DFT results

crystal & space group & method & result & measured \\
\hline
Cu6NbWTe8 & P-4m2 & r2SCAN+rVV10 & saturation magnetisation μ_0M_s 0.026 T; spin polarization at E$_{F}$ 69 % & - \\
IrMnO$_{4}$ & Pnc2, No. 30 & r2SCAN+U & saturation magnetisation μ_0M_s 0.40 T; spin polarization at E$_{F}$ 49 % & - \\
Fe$_{2}$Pd$_{3}$ & I4/mmm, No. 139 & DFT (r2SCAN) & saturation magnetisation μ_0M_s 1.22 T; spin polarization at E$_{F}$ -61 % & - \\
Cd$_{2}$MgO$_{6}$Ru & P2$_{1}$/c, No. 14 & DFT (r2SCAN) & saturation magnetisation μ_0M_s 0.21 T; spin polarization at E$_{F}$ 100 % & - \\
ZrNi6Al & P4/mmm & DFT (r2SCAN) & saturation magnetisation μ_0M_s 0.061 T; spin polarization at E$_{F}$ -76 % & - \\
FeCo2B & Pnma & DFT (r2SCAN) & saturation magnetisation μ_0M_s 1.70 T; spin polarization at E$_{F}$ -55 % & - \\
Cl$_{6}$CoLi$_{2}$Mn & R3, No. 146 & r2SCAN+U & saturation magnetisation μ_0M_s 0.12 T & - \\
Cr$_{2}$Nb$_{3}$Ru & P4/mmm, No. 123 & DFT (r2SCAN) & saturation magnetisation μ_0M_s 0.098 T; spin polarization at E$_{F}$ -37 % & - \\
quaternary Heusler MnCoNiSn & F-43m & DFT (r2SCAN) & saturation magnetisation μ_0M_s 1.26 T; spin polarization at E$_{F}$ 40 % & saturation moment per atom = 1.2 μB (5 K, magnetisation isotherm to 50 kOe) \\
K$_{2}$O$_{6}$Rb$_{3}$Te & C2/m, No. 12 & DFT (r2SCAN) & saturation magnetisation μ_0M_s 0.052 T; spin polarization at E$_{F}$ -100 % & - \\
Fe3RhPt12 & P4/mmm & DFT (r2SCAN) & saturation magnetisation μ_0M_s 0.051 T; spin polarization at E$_{F}$ -4 % & - \\
TiTaFe2 & P4/mmm & DFT (r2SCAN) & saturation magnetisation μ_0M_s 0.22 T; spin polarization at E$_{F}$ 60 % & - \\